Calculated properties

Within rev-vdW-DF2, ilmenite sodium bismuthate (R$\bar{3}$) is found to have an a-axis length of 5.642 Å and a lattice constant c of 15.951 Å. When it is measured, a = 5.567, c = 15.989 Å (neutron powder diffraction).
alpha-tin was studied in r2SCAN+D3, where its a-axis length equals 6.535 Å. As measured, it has a = 6.46 Å (α).
C14 Os$_{2}$Y (P6$_{3}$/mmc) was studied in r2SCAN0, where its a-axis length equals 5.228 Å and its lattice constant c equals 8.925 Å. As measured, Os2Y (P63/mmc) has a = 5.307, c = 8.786 Å (MgZn2 type (C14)).
marcasite-type chromium diantimonide was studied in r2SCAN+D4, where its a-axis length equals 6.053 Å, its lattice constant b equals 6.914 Å and its lattice constant c equals 3.302 Å. Experiment gives CrSb2 (Pnnm) a = 6.028, b = 6.874, c = 3.272 Å (powder, on the paper's own axes).
Within SCAN, ScF3 (Pm-3m) is found to have an a-axis length of 4.018 Å. In experiments on it, a = 4.01 Å (cubic, A-site-vacant perovskite).
Within PBE0, α-diniobium carbide (Pnma) is found to have an a-axis length of 10.912 Å, a lattice constant b of 3.067 Å and a lattice constant c of 4.963 Å.
Within PBEsol, Fe2Mo3O8 (P63mc) is found to have an a-axis length of 5.748 Å and a lattice constant c of 9.786 Å. When it is measured, a = 5.782, c = 10.053 Å (kamiokite).
double perovskite barium nickel tungstate was studied in r2SCAN+D3, where its a-axis length equals 8.044 Å. In experiments on it, a = 8.064 Å (diffraction).
Within r2SCANh, Nb$_{2}$K$_{3}$AsSe$_{11}$ (Cc) is found to have an a-axis length of 15.061 Å, a lattice constant b of 13.175 Å, a lattice constant c of 10.051 Å and a unit-cell angle β of 100.12 °.
Within LDA, Nowotny–Juza lithium zinc nitride is found to have an a-axis length of 4.784 Å. When it is measured, a = 4.877 Å (fluorite type).
demicheleite-(Cl) (BiSCl) (Pnma) was studied in revPBE (remark: it relaxed far from the starting structure), where its a-axis length equals 8.200 Å, its lattice constant b equals 4.077 Å and its lattice constant c equals 13.189 Å. As measured, BiSCl (Pnma) has a = 7.75, b = 3.994, c = 9.976 Å (powder X-ray diffraction, on the paper's own axes).
CrLiGe$_{2}$O$_{6}$ pyroxene was studied in rev-vdW-DF2, where its a-axis length equals 9.618 Å, its lattice constant b equals 8.730 Å, its lattice constant c equals 5.343 Å and its unit-cell angle β equals 103.08 °. As measured, it has a = 9.792, b = 8.715, c = 5.335 Å (monoclinic pyroxene, low-temperature, 2 K, neutron powder diffraction, on the paper's own axes).
CoP (Pnma) was studied in RPBE, where its a-axis length equals 5.099 Å, its lattice constant b equals 3.288 Å and its lattice constant c equals 5.580 Å. In the lab, CoP (Pnma) shows a = 5.076, b = 3.281, c = 5.599 Å (diffraction, on the paper's own axes).
NbCo3 (P63mc) was studied in r2SCAN0, where its a-axis length equals 4.721 Å and its lattice constant c equals 16.481 Å.
zinc blende boron arsenide was studied in BLYP, where its a-axis length equals 4.871 Å. In experiments on BAs (F-43m), a = 4.777 Å.
Within PBE+D3, Mn3Ta2O8 (I41/a) (remark: D3 may have made this false) is found to have an a-axis length of 11.227 Å and a lattice constant c of 9.793 Å. Experimentally, it has a = 11.273 Å (tetragonal anion-deficient fluorite-related, 300 K, powder neutron diffraction).